Computed values

crystal & symmetry & case & theory & remark & result & measured \\
\hline
PtSnSe₄ & - & freestanding sheet, biaxial in-plane strain ε = +1% & DFT-PBEsol & - & average nearest-neighbor distance 2.546 Å; thickness between the outermost atoms 2.967 Å; shortest Pt–neighbor distance in the first coordination shell 2.512 Å; longest Pt bond length in the first coordination shell 2.517 Å & - \\
Sn₂CuAu & P-3m1 & -4.5% [1-100] uniaxial strain & PET-MAD-S 1.6 (machine-learned potential) & - & volume 20.4 Å3/atom & - \\
ordered HfTa₀.₅Nb₀.₅C₂ & C2/m & under biaxial strain of +1.5% in the (001) plane & DFT-r2SCAN & - & longest Ta bond length in the first coordination shell 2.271 Å; strain component in the direction normal to (001) -0.708 % & - \\
Ni₂SrGe₂ & I4/mmm & - & DFT-r2SCAN & - & D(E) averaged from about 0.2 eV below to about 0.2 eV above E_F 0.596 states/eV per atom & - \\
In2Ga3N5 & R3m & - & PET-MAD-S 1.6 (machine-learned potential) & - & Hill-averaged shear modulus G_H 77.59 GPa; Young's modulus E in the Hill approximation 200.9 GPa; elastic stiffness coefficient c11 285.0 GPa; elastic stiffness coefficient c12 103.9 GPa; elastic stiffness coefficient c13 85.44 GPa; elastic stiffness coefficient c33 351.1 GPa & - \\
4H-GeC & P63mc & started as P63mc & DFT-r2SCAN & - & total energy with respect to the R3m structure 0.28 meV per atom & - \\
ZnCdMgO₃ & Cm & under biaxial strain of +0.5% in the (001) plane & DFT-PBEsol & doubtful & directionally averaged hole effective mass (harmonic mean) 0.598 m₀ & - \\
CuMnO2 & P-1 & at 3 GPa & DFT-PBE & - & magnetic moment per atom 0.00 μ_B/atom & - \\
Na2AuP & Cmcm & +0.5% uniaxial strain along [001] & PET-MAD-S 1.6 (machine-learned potential) & - & volume 21.6 Å3/atom & - \\
PdNiSi₂ & P2₁ & under biaxial strain of +4.5% in the (100) plane & LAK & - & D(E) averaged from about 0.2 eV below to about 0.2 eV above E_F 0.218 states/eV per atom & - \\
ordered RuGe₀.₅Si₀.₅ & Pmn2₁ & under biaxial strain of +1% in the (001) plane & DFT (LDA) & - & D(E) averaged from about 0.2 eV below to about 0.2 eV above E_F 0.699 states/eV per atom & - \\
Rh₃Mn₂C₄ & P6₃/mmc & - & DFT-PBE & - & volume 9.8 Å3/atom & - \\
zinc-blende AlN & - & under biaxial strain of +0.8% in the (110) plane & DFT-PBE & - & static dielectric constant ε_0 8.7 & AlN (F-43m): static permittivity 8.07 (film, from the ellipsometric dielectric function) \\
BaCaYPO6 & F-43m & - & DFT-PBEsol & doubtful: it includes the strain energy of another functional's geometry & ΔH_f -2.85 eV atom⁻¹ & - \\
TaAs₂ & C2/m & under biaxial strain of -0.8% in the (010) plane & PW91 & - & volume 18.2 Å3/atom & - \\
PdPtSi₂ & Pmn2₁ & under biaxial strain of -3% in the (001) plane & BLYP & - & D(E) averaged from about 0.2 eV below to about 0.2 eV above E_F 0.309 states/eV per atom & - \\